Computed values

Calculations on NbI5 (P-1) (at 8 GPa) with HSE12 yield a computed min. direct gap of 0.935 eV.
With SCAN+rVV10, we obtain for Ta<sub>3</sub>Nb<sub>2</sub>MoC<sub>6</sub> (#156) an average DOS within approximately ±0.4 eV of the Fermi level of 0.379 states/eV per atom.
Calculations on CaIn3 (Pm-3m) with PBEsol yield a G<sub>Hill</sub> of 23.91 GPa, an isotropic Young's modulus in the Voigt–Reuss–Hill (VRH) scheme of 60.70 GPa, a C11 of 69.12 GPa, a C12 of 31.32 GPa, a C44 of 27.97 GPa and a Poisson's ratio ν<sub>H</sub> in the Hill approximation of 0.270.
Calculations on Sc<sub>3</sub>ZnS (#63) with MACE-MPA-0 (machine-learned potential) yield a B<sub>0</sub> of 74 GPa.
With HSE06+D3, we obtain for Sc<sub>2</sub>BiSbSe<sub>6</sub> (#8) a computed min. direct gap of 1.479 eV.
Calculations on Fe<sub>5</sub>Pt<sub>4</sub>Mn (#123) with LDA yield an average DOS within approximately ±0.2 eV of the Fermi level of 0.841 states/eV per atom, a spin polarization around the Fermi energy of -8.44 % and a largest on-site spin moment of 3.102 μ_B.
Calculations on Sb4S3 (R-3m) (+2% biaxial strain in the (0001) plane, other dimensions held) with r²SCAN+rVV10 yield a computed VBM–CBM gap of 0.00 eV.
With r²SCAN, we obtain for TlAu<sub>2</sub>PO<sub>4</sub> (#121) (on the lattice of KAu2PO4) a median optical transition energy E<sub>med</sub> of 5.760 eV.
With AM05, we obtain for CuSO<sub>4</sub> (cupric sulfate) (#82) a volume per atom of 13.0 Å³/atom. Experiment gives CuSO4 (Pnma) a volume of 11.30 Å³/atom (diffraction).
With r²SCAN, we obtain for BiSb<sub>3</sub>Te<sub>6</sub> (#12) (C2/m order with 37% unlike pairs) (remark: doubtful: it includes the strain energy of another functional's geometry) an energy relative to the Imm2 ordering of 0.180 meV/atom.
Calculations on Pd5Cu3 (C2/m) with rev-vdW-DF2 (remark: doubtful: it includes the strain energy of another functional's geometry) yield an enthalpy of formation of 0.01 eV atom⁻¹.
With PBEsol+DMFT, we obtain for stannite-type Cu<sub>2</sub>MnGeSe<sub>4</sub> a largest persistent d-electron local moment in the paramagnet of 4.793 μ_B and a max. instantaneous d moment of 4.815 μ_B.
With PBEsol, we obtain for InAuAs<sub>2</sub> (#12) (-0.8% biaxial strain in the (001) plane) a computed VBM–CBM gap of 0.00 eV.
Calculations on NbMn<sub>2</sub>Te<sub>6</sub> (#12) with r²SCAN+rVV10 (remark: doubtful: it relaxed to a cell whose proportions differ from the given one's by over 8%; without LO-TO splitting) yield a maximum zone-center phonon frequency (no LO-TO splitting) of 227 cm^-1.
With BLYP, we obtain for Cd<sub>3</sub>Zn<sub>4</sub>SSe<sub>6</sub> (#8) a conduction-band effective mass of 0.09 m0.
With PBEsol, we obtain for hexagonal lanthanum sesquioxide (#164) (-2% uniaxial strain along [11-20]) (remark: doubtful) a conduction-band effective mass of 1.32 m0.
With PBEsol+D3(BJ), we obtain for AgC<sub>4</sub>P<sub>3</sub> (#46) (remark: doubtful: the gap is so narrow that the bands may be crossed or inverted) a computed min. direct gap of 0.100 eV.
Calculations on Ba<sub>2</sub>Al<sub>7</sub>Sn (#115) with r²SCAN yield a computed VBM–CBM gap of 0.00 eV.
Calculations on CdBe<sub>3</sub>S<sub>3</sub>Se (#25) with PET-OMAD-S (machine-learned potential) yield a B<sub>0</sub> of 79 GPa.
Calculations on Cu<sub>2</sub>SnTe<sub>3</sub> (#36) (-2% biaxial strain in the (001) plane) with PBEsol yield an average DOS within approximately ±0.4 eV of the Fermi level of 0.331 states/eV per atom, a strain energy per atom of 6.818 meV/atom and a mean in-plane stress (negative in compression) of -1.935 GPa.
Calculations on thortveitite-type Sc2Ge2O7 (C2/m) (at 6 GPa) with BEEF-vdW yield a volume per atom of 12.4 Å³/atom.
With PET-OMat-S (machine-learned potential), we obtain for Au2CuAlTe4 (Aem2) a G<sub>Hill</sub> of 10.71 GPa, an isotropic Young's modulus in the Voigt–Reuss–Hill (VRH) scheme of 30.08 GPa, a highest zone-center phonon frequency of the computed cell of 283.0 cm^-1, an energy relative to the I-42m ordering of 5.137 meV/atom, a Poisson's ratio ν<sub>H</sub> in the Hill approximation of 0.404 and a polycrystalline longitudinal elastic wave velocity v<sub>l</sub> of 3.076 km s⁻¹.
Calculations on Ge3Si3N8 (R3) (+1.5% biaxial strain in the (0001) plane) with PBEsol yield a lowest q = 0 optical phonon frequency ν<sub>opt</sub> (minus sign if imaginary) of 173.0 cm^-1, an average high-frequency dielectric constant of 5.268, a directionally averaged long-wavelength refractive index of 2.295 and a double refraction (n<sub>e</sub> − n<sub>o</sub>) of -0.015.
Calculations on Cu4ZnCdGe2S2Se6 (Cm) with CHGNet 0.3.0 (machine-learned potential) yield a volume per atom of 22.3 Å³/atom.